Within rev-vdW-DF2, GeC (P63/mmc) (started as P63/mmc) is found to have a volume of 18.1 Å3/atom.

C1 Si1 Ta2 (R-3m, rhombohedral) was studied in DFT (r2SCAN), where its volume equals 14.0 Å3/atom.

ordered Hf0.75Ti0.25N (Cmmm, orthorhombic) (under biaxial strain of -1% in the (100) plane) was studied in MACE-MPA-0 (machine-learned potential), where its volume equals 11.1 Å3/atom.

B1 In1 Sb2 (P-4m2, tetragonal) was studied in DFT (PBEsol), where its volume equals 25.4 Å3/atom.

Measurements on unstrained TiN (Fm-3m) find a volume of 9.49 Å³/atom (diffraction). rock-salt TiN (Fm-3m) (-1.5% biaxial strain in the (001) plane) was studied in PET-MAD-S 1.6 (machine-learned potential), where its volume equals 9.3 Å3/atom.

α-germanium(IV) nitride (under biaxial strain of +1% in the (10-10) plane) was studied in PET-OMAD-S (machine-learned potential), where its volume equals 12.6 Å3/atom.

Within MACE-MPA-0 (machine-learned potential), ordered Mg0.2Cd0.4Zn0.4Te (C2/m, monoclinic) is found to have a volume of 26.7 Å3/atom.

Experiment gives GaP (F-43m) a volume of 20.24 Å³/atom (diffraction). Within MACE-MPA-0 (machine-learned potential), zincblende gallium(III) phosphide (F-43m, cubic) is found to have a volume of 20.9 Å3/atom.

Ca1 O6 Pb2 Te1 (Fm-3m, cubic) was studied in DFT (PBE), where its volume equals 14.6 Å3/atom.

Within DFT-LDA, ZnSnO2 (P4/nmm) (at 16 GPa) is found to have a volume of 12.3 Å3/atom.

Within PET-OMat-S+D3(BJ) (machine-learned potential), In2Ga2AlP5 (C222) is found to have a volume of 22.2 Å3/atom.

As measured, AgSbTe2 (P4/mmm) has a volume of 27.91 Å³/atom (293 K, diffraction). silver antimony telluride (R-3m, rhombohedral) was studied in DFT (PBE), where its volume equals 28.6 Å3/atom.

Within DFT (PBEsol), K1 La1 O6 Sn2 (P4/mmm, tetragonal) (-2% axial strain in the [001] direction) is found to have a volume of 13.3 Å3/atom.

L12 PtPd3 (Pm-3m) was studied in PET-OMat-S (machine-learned potential), where its volume equals 15.3 Å3/atom.

Within DFT (PBE), ordered Cs0.5Na0.5PbCl3 (P4/mmm, tetragonal) is found to have a volume of 37.6 Å3/atom.

ordered Ta0.5Nb0.5AsP (Cm, monoclinic) was studied in DFT (PBEsol), where its volume equals 16.7 Å3/atom.

CoNi3Si8 (Pm-3m) (-1.5% biaxial strain in the (001) plane) was studied in DFT (PBEsol), where its volume equals 12.6 Å3/atom.

ordered CdSe0.5Te0.5 (P-4m2, tetragonal) (under biaxial strain of -1.6% in the (001) plane) was studied in DFT (PBEsol), where its volume equals 30.8 Å3/atom.

Within DFT (r2SCAN), Ag1 Br6 Cs2 Y1 (P4/mmm, tetragonal) (P4/mmm configuration, 67% heteroatomic pairs) is found to have a volume of 36.1 Å3/atom.

Within PET-OMAD-S (machine-learned potential), Hf5TiN6 (P4/mmm) (-1% uniaxial strain along [100]) is found to have a volume of 11.0 Å3/atom.

Within DFT (PBEsol), Bi4 Cd1 Ga4 Ni1 (C222, orthorhombic) (1.5 GPa) is found to have a volume of 23.3 Å3/atom.

Within DFT (PBEsol), In2Ga3AlSb6 (P3m1) is found to have a volume of 30.6 Å3/atom.

Ag1 Al1 Cu1 Pt1 (Pmmm, orthorhombic) was studied in EAM (force field) (remark: doubtful: it relaxed to a cell whose proportions differ from the given one's by over 8%), where its volume equals 14.6 Å3/atom.

Experimentally, GaSe (P63/mmc) has a volume of 24.13 Å³/atom (diffraction). Within DFT-LDA, gamma-gallium(II) selenide is found to have a volume of 23.7 Å3/atom.